{"compound": "Zr2CN", "space_group": "P4/mmm", "system": "(110) surface, 4.6 Å film", "method": "DFT-LDA", "work function [eV]": 2.9}
{"compound": "tantalum diselenide", "system": "Se-site Cl in a sheet, 7.14% Cl", "method": "GGA-PBE", "density of states within about 0.4 eV of the Fermi level [states/eV per atom]": 0.597}
{"compound": "Cd₂ClP", "space_group": "No. 160", "system": "(11-20) facet, 6.5 Å film", "method": "WC", "ionization potential [eV]": 5.4}
{"compound": "thorium digermanide", "space_group": "No. 63", "system": "(001) facet, 7.9 Å film", "method": "PET-MAD-S 1.6 (machine-learned potential)", "surface energy [J/m²]": 1.0}
{"compound": "barium orthotitanate", "space_group": "No. 139", "method": "HSE", "computed smallest direct gap [eV]": 3.321}
{"compound": "rock-salt ZrN", "space_group": "Fm-3m", "system": "(110) surface, 11.2 Å film", "method": "DFT-LDA", "remark": "doubtful: it includes the strain energy of another functional's geometry", "surface energy [J/m²]": 3.1}
{"compound": "C₂SiTa", "space_group": "No. 160", "system": "(11-20) facet, 4.8 Å film", "method": "r²SCAN", "remark": "doubtful: it includes the strain energy of another functional's geometry", "surface energy [J/m²]": 2.0}
{"compound": "wurtzite aluminum arsenide", "system": "neutral vacant As site, 36-atom cell, As-rich", "method": "DFT-LDA", "remark": "doubtful: it includes the strain energy of another functional's geometry", "formation energy [eV]": 3.9}
{"compound": "PbSnSeTe", "space_group": "R3m", "system": "(11-20) surface, 8.9 Å film", "method": "LAK", "electron affinity [eV]": 3.6}
{"compound": "cubic BaTiO3", "space_group": "Pm-3m", "measured": "volume 13.61 Å³/atom (diffraction)", "method": "r²SCAN", "volume [Å³ per atom]": 13}
{"compound": "ordered InP₀.₈As₀.₂", "space_group": "No. 119", "method": "MACE-MPA-0 (machine-learned potential)", "volume [Å³ per atom]": 27}
{"compound": "indium(III) telluride", "space_group": "No. 166", "system": "atomically thin sheet, 2 layers", "method": "PBEsol+D3(BJ)", "density of states within about 0.2 eV of the Fermi level [states/eV per atom]": 0.371}